First-principles data

Within r2SCAN, tetragonal B2CS (I-42d) (evaluated at temperature T = 300 K) is found to have a Λ_median of heat-carrying phonons of 160 nm, a κ-weighted median phonon speed of 7.5 km s⁻¹ and a median relaxation time τ of the heat carriers of 21 ps.

Electrons in tetragonal GaZn2CuTe4 (I-42m) was studied in r2SCAN + spin-orbit coupling (remark: The undoped crystal's own electrons and holes change the coefficient by 10 μV/K or more up to 10¹⁸ per cm³ at 900 K, and the second set's often at heavier doping and lower temperature too. Those values hang on the gap, and on giving electrons and holes the same relaxation time. r2SCAN usually makes a gap too narrow. HSE06 gives these bands a gap of 1.54 eV), where its 900 K Seebeck coefficient when doped to 1e+18 carriers per cubic centimeter equals -567 μV K⁻¹, its 900 K Seebeck coefficient when doped to 1e+19 carriers per cubic centimeter equals -384 μV K⁻¹, its 900 K Seebeck coefficient when doped to 1e+20 carriers per cubic centimeter equals -207 μV K⁻¹ and its 900 K Seebeck coefficient when doped to 1e+21 carriers per cubic centimeter equals -89 μV K⁻¹.

ytterbium digermanate pyrochlore was studied in r2SCAN and HSE06, where its total (electronic + ionic) dielectric constant equals 15.0.

Within r2SCAN + spin-orbit coupling, electrons in monoclinic Ge2OF2 (C2/m) is found to have a 600 K Seebeck coefficient when doped to 1e+18 carriers per cubic centimeter of -733 μV K⁻¹, a 600 K Seebeck coefficient when doped to 1e+19 carriers per cubic centimeter of -534 μV K⁻¹, a 600 K Seebeck coefficient when doped to 1e+20 carriers per cubic centimeter of -338 μV K⁻¹ and a 600 K Seebeck coefficient when doped to 1e+21 carriers per cubic centimeter of -157 μV K⁻¹.

shandite-type Ni3Sn2S2 (R-3m) was studied in r2SCAN, where its largest phonon frequency in the Brillouin zone equals 398 1/cm, its DOS-weighted average phonon frequency ω_av equals 178 1/cm, its Debye temperature θ_D from the average phonon frequency equals 341 K, its width of the largest phonon bandgap equals 83 1/cm, its zero-point energy (ZPE) equals 33.1 meV/atom and its specific isochoric heat capacity c_v at T = 298 K equals 0.338 J g⁻¹ K⁻¹.

Within r2SCAN, monoclinic CaGeP2O8 (C2/c) (evaluated at temperature T = 300 K) is found to have a κ_L along a of 2.7 W/mK, a κ_lat (b axis) of 5.9 W/mK and a κ_ph ∥ c of 3.8 W/mK.

Within r2SCAN+U, triclinic VAl2MgO6 (P1) is found to have a largest phonon frequency in the Brillouin zone of 837 1/cm, a highest zone-center longitudinal optical phonon frequency of 837 1/cm, a DOS-weighted average phonon frequency ω_av of 448 1/cm, a Debye temperature θ_D from the average phonon frequency of 859 K, a width of the largest phonon bandgap of 0 1/cm and a zero-point energy (ZPE) of 83.3 meV/atom.

Within r2SCAN, orthorhombic TaInZn2N4 (Pmn21) (evaluated at temperature T = 300 K) is found to have a cubic anharmonicity of the forces at classical thermal amplitudes as a percentage of the harmonic term of 16, a Γ_4ph as a percentage of Γ_total for heat-carrying phonons of 7 and a 100 × κ_C/(κ_P + κ_C) of 0.00.

Within r2SCAN + spin-orbit coupling, holes in rhombohedral SrHfB2O6 (R-3) is found to have a max. power factor/τ (T = 300 K) of 18 ×10¹⁰ W/(m K² s), a max. power factor/τ (T = 600 K) of 26 ×10¹⁰ W/(m K² s) and a max. power factor/τ (T = 900 K) of 25 ×10¹⁰ W/(m K² s).

tetragonal GdVO4 (gadolinium orthovanadate) (I41/amd) (evaluated at temperature T = 600 K) was studied in r2SCAN, where its κ_L equals 4.1 W/mK, its isotopically pure lattice thermal conductivity equals 4.1 W/mK, its κ_lat (grain size 100 nm) equals 3.3 W/mK, its thermal diffusivity of the lattice equals 1.5 mm²/s, its C_V per unit volume equals 2.74 MJ/(m³ K) and its heat-capacity-weighted anharmonic phonon linewidth as a percentage of frequency equals 4.2.

TaAs2 (C2/m) was studied in HSE06 + spin-orbit coupling, where its intrinsic electrical conductivity in the most conductive direction divided by the relaxation time at 300 K equals 11 ×10¹⁸ per Ω m s, its intrinsic electrical conductivity in the most conductive direction divided by the relaxation time at 600 K equals 20 ×10¹⁸ per Ω m s, its intrinsic electrical conductivity in the most conductive direction divided by the relaxation time at 900 K equals 29 ×10¹⁸ per Ω m s, its undoped σ/τ along the second-best conducting axis at 300 K equals 7.1 ×10¹⁸ per Ω m s, its undoped σ/τ along the second-best conducting axis at 600 K equals 14 ×10¹⁸ per Ω m s and its undoped σ/τ along the second-best conducting axis at 900 K equals 23 ×10¹⁸ per Ω m s.

Within r2SCAN, orthorhombic Ru2CaO6 (Pnma) (evaluated at temperature T = 600 K) is found to have a cubic anharmonicity of the forces at classical thermal amplitudes as a percentage of the harmonic term of 22, a Γ_4ph as a percentage of Γ_total for heat-carrying phonons of 7 and a 100 × κ_C/(κ_P + κ_C) of 19.

tetragonal Fe2Sr2OSe2F2 (I4/mmm) (evaluated at temperature T = 300 K) was studied in r2SCAN, where its intragranular κ_lat along the a axis (grain size 100 nm) equals 3.9 W/mK, its phonon thermal conductivity in the b direction inside one 100 nm grain equals 3.9 W/mK and its single-grain lattice thermal conductivity κ_l (c axis, 100 nm grain) equals 1.5 W/mK.

Within r2SCAN and r2SCAN+rVV10, orthorhombic ZnErRbTe3 (Cmcm) is found to have a total (electronic + ionic) dielectric constant of 11.7.

Within HSE06 + spin-orbit coupling, electrons in orthorhombic Sn3PbTe4 (Cmmm) is found to have a max. power factor/τ (Seebeck magnitude ≥ 100 μV/K, T = 300 K) of 2.4 ×10¹⁰ W/(m K² s) and a max. power factor/τ (Seebeck magnitude ≥ 100 μV/K, T = 600 K) of 48 ×10¹⁰ W/(m K² s).

Within r2SCAN, tetragonal CdCe2O2Se2 (P42/nmc) (evaluated at temperature T = 600 K) is found to have a cubic anharmonicity of the forces at classical thermal amplitudes as a percentage of the harmonic term of 26, a Γ_4ph as a percentage of Γ_total for heat-carrying phonons of 14 and a 100 × κ_C/(κ_P + κ_C) of 9.

Within r2SCAN+rVV10 and r2SCAN, monoclinic Al2InSb3 (Cc) is found to have a wavenumber ν̃ of the most intense IR line of 311 1/cm, an integrated IR intensity (strongest peak) of 309 km/mol, a sum of IR intensities of 1155 km/mol and an ω_LO,max of 325 1/cm.

Within r2SCAN, orthorhombic CuNd2RbS4 (Cmcm) is found to have an average volume per atom of 25.3 A^3/atom. Experiment gives it a volume of 24.82 Å³/atom (diffraction).

Within r2SCAN, pyrochlore erbium ruthenate is found to have a root-mean-square displacement of Er along one axis at 0 K of 0.032 Å, a root-mean-square displacement of Ru along one axis at 0 K of 0.029 Å and a root-mean-square displacement of O along one axis at 0 K of 0.053 Å.

Holes in monoclinic ordered Hf0.5Zr0.5O2 (P21) was studied in PBEsol on HSE06 bands + spin-orbit coupling, where its μ_drift (300 K) equals 8.7 cm²/Vs, its μ_w (300 K) equals 36 cm²/Vs, its D(300 K) equals 0.22 cm²/s, its momentum relaxation time at 300 K equals 10 fs, its percentage of resistivity due to acoustic-phonon scattering, rounded to the nearest 5 percent equals 10 and its m*_cond(300 K) equals 2.1 m₀.

Within HSE06 + spin-orbit coupling, electrons in monoclinic BaAs2O6 (C2/c) is found to have a 600 K Seebeck coefficient when doped to 1e+18 carriers per cubic centimeter of -495 μV K⁻¹, a 600 K Seebeck coefficient when doped to 1e+19 carriers per cubic centimeter of -299 μV K⁻¹ and a 600 K Seebeck coefficient when doped to 1e+20 carriers per cubic centimeter of -126 μV K⁻¹.

monoclinic CeRb2O3 (C2/m) was studied in r2SCAN, where its phonon free energy at 50 K equals 38 meV/atom, its phonon free energy at 100 K equals 34 meV/atom, its phonon free energy at 200 K equals 15 meV/atom, its phonon free energy at 298 K equals -13 meV/atom, its phonon free energy at 600 K equals -142 meV/atom and its phonon free energy at 1000 K equals -371 meV/atom.

cubic MgBa2SeO6 (Fm-3m) was studied in r2SCAN, where its root-mean-square displacement of Ba along one axis at 298 K equals 0.066 Å, its root-mean-square displacement of Mg along one axis at 298 K equals 0.084 Å, its root-mean-square displacement of Se along one axis at 298 K equals 0.053 Å and its root-mean-square displacement of O along one axis at 298 K equals 0.076 Å.

Within PBEsol + spin-orbit coupling, hexagonal ZrNi2Sb (P63/mmc) is found to have a resistivity temperature coefficient α at 300 K of 0.36 % per K, a ρ(77 K) of 8.8 micro-ohm cm, an electrical resistivity ρ at 300 K of a 8 nm wire oriented along the most favourable of the three axes of 56 micro-ohm cm, an electronic mean free path λ at T = 300 K weighted by contribution to the current of 4.2 nm, a τ_Drude (300 K) of 9.8 fs and an electronic thermal conductivity from the Wiedemann–Franz law at 300 K of 14 W/mK.

hexagonal ScBa3Te5 (P63/mcm) was studied in HSE06 + spin-orbit coupling, where its a-axis electrical conductivity per relaxation time σ/τ of the undoped material at 300 K equals 0.21 ×10¹⁸ per Ω m s, its a-axis electrical conductivity per relaxation time σ/τ of the undoped material at 600 K equals 0.29 ×10¹⁸ per Ω m s, its a-axis electrical conductivity per relaxation time σ/τ of the undoped material at 900 K equals 0.33 ×10¹⁸ per Ω m s, its conductivity-to-relaxation-time ratio (undoped, c direction, 300 K) equals 460 ×10¹⁸ per Ω m s, its conductivity-to-relaxation-time ratio (undoped, c direction, 600 K) equals 460 ×10¹⁸ per Ω m s and its conductivity-to-relaxation-time ratio (undoped, c direction, 900 K) equals 450 ×10¹⁸ per Ω m s.

Within r2SCAN and r2SCAN+rVV10, Sr4Te2SeS (P2/m) is found to have a total (electronic + ionic) dielectric constant of 10.6.

Bi2W2O9 (Pbcn) was studied in r2SCAN, where its pressure dependence ∂ν_i/∂P of the highest-frequency vibration equals 3.1 cm-1/GPa, its Grueneisen coefficient of the highest-lying vibrational mode equals 0.20 and its K_0 equals 68 GPa.

Within r2SCAN, monoclinic technetium(IV) oxide is found to have a specific isochoric heat capacity c_v at T = 298 K of 0.415 J g⁻¹ K⁻¹.

Within r2SCAN+U, Mg2MnSbO6 (P1) (at 600 K) is found to have an intragranular κ_lat along the a axis (grain size 100 nm) of 4.3 W/mK, a phonon thermal conductivity in the b direction inside one 100 nm grain of 4.1 W/mK and a single-grain lattice thermal conductivity κ_l (c axis, 100 nm grain) of 4.5 W/mK.

Within r2SCAN, trigonal Sn2TiBa3O9 (P-3m1) is found to have a Ba-projected ⟨ω_ph⟩ of 114 1/cm, a Ti-projected ⟨ω_ph⟩ of 292 1/cm, a Sn-projected ⟨ω_ph⟩ of 218 1/cm and an O-projected ⟨ω_ph⟩ of 382 1/cm.

rhombohedral CaSrSeS (R3m) was studied in r2SCAN+rVV10 and r2SCAN, where its Fröhlich coupling constant α for electrons equals 1.57, its conduction-band polaron binding energy equals 55 meV, its m*_pol (electron) equals 0.56 m₀, its Fröhlich coupling constant α for holes equals 1.94, its hole-polaron binding energy E_b equals 68 meV and its polaron-renormalized hole effective mass equals 1.1 m₀.

Within r2SCAN + spin-orbit coupling, rhombohedral Sb4Se3 (R-3m) (remark: The undoped crystal's own electrons and holes change the coefficient by 10 μV/K or more up to 10¹⁹ per cm³ at 300 K, up to 10²⁰ at 600 K and up to 10²⁰ at 900 K, and the second set's often at heavier doping and lower temperature too. Those values hang on the gap, and on giving electrons and holes the same relaxation time. r2SCAN usually makes a gap too narrow. HSE06 gives these bands a gap of 0.04 eV) is found to have a n_i at 300 K of 3.4e+18 cm⁻³, a n_i at 600 K of 2.1e+19 cm⁻³ and a n_i at 900 K of 5.8e+19 cm⁻³.